Calculated properties

We ran GFN1-xTB (tight binding) on 4H-germanium (-1% biaxial strain in the (0001) plane) and found that its volume is 24.1 Å³ per atom. As measured, unstrained Ge (Fd-3m) has a volume of 22.64 Å³/atom (298 K, diffraction).